First-principles data

MS2 predicts that rock-salt zirconium carbide has an a-axis lattice constant of 4.697 Å. Experiment gives ZrC (Fm-3m) a = 4.69 Å (face-centred cubic).
rev-vdW-DF2 predicts that L12 Pt₃Sc [Pm-3m] has an a-axis lattice constant of 3.982 Å. In the lab, Pt3Sc (Pm-3m) shows a = 3.954 Å (Cu3Au type).
r2SCAN gives tetragonal CsAuBr3 perovskite [I4/mmm] an a-axis lattice constant of 7.793 Å and a c-axis lattice parameter of 11.496 Å. Experimentally, it has a = 7.787 Å (tetragonal distorted perovskite, single crystal, 298 K, single-crystal X-ray diffraction).
PBE gives Ni2P [P-62m] an a-axis lattice constant of 5.874 Å and a c-axis lattice parameter of 3.374 Å. Experiment gives it a = 5.859, c = 3.382 Å (diffraction).